DFT results

| Formula | Symmetry | Theory | Result | experiment |
|---|---|---|---|---|
| Cs2FeO(PO4) | Cc | r2SCAN+U | V/N 20.1 Å³/atom | - |
| trigonal BaOs₂O₆ | P3̄1m | r2SCAN | maximum local moment m_max 1.16 Bohr magnetons; magnetisation μ0M 0.00 T | - |
| monoclinic Lu₂MgPtO₆ | P2₁/c | HSE06 | computed bandgap 4.03 eV | - |
| hexagonal RbPbYF₆ | P6̄ | HSE06 | computed Eg (direct) 6.29 eV | - |
| hexagonal SrHgSn | P6₃/mmc | r2SCAN+rVV10 | volumetric mass density 7.51 g/cm^3; energy relative to competing phases 20 meV per atom; energy of cohesion 2.70 eV/atom; DOS at EF 0.08 per eV per atom | - |
| cubic RbGeBr3 | Pm-3m | HSE06+D3 | V/N 32.2 Å³/atom | RbGeBr3 (Pna21): volume 34.80 Å³/atom (diffraction) |
| monoclinic Cs₂AgTaSe₄ | C2 | HSE06, on r2SCAN's cells | pressure coefficient of the HSE06 band gap -22.1 meV per GPa | - |
| GdTaO4 | P2/c | PBE | V/N 12.9 Å³/atom | volume 12.61 Å³/atom (diffraction) |
| GdCl2 | R3m | HSE06+D3 | formation energy per atom -2.32 eV/atom | - |
| monoclinic Hf₂CrFeGe₂ | P2₁/m | r2SCAN | V/N 16.2 Å³/atom | - |
| monoclinic LiGaI₃ | P2₁/m | r2SCAN | magnetic moment per atom 0.00 μ_B/atom | - |
| hexagonal molybdenum diboride | P6̄m2 | r2SCAN | magnetic moment per atom 0.00 μ_B/atom | - |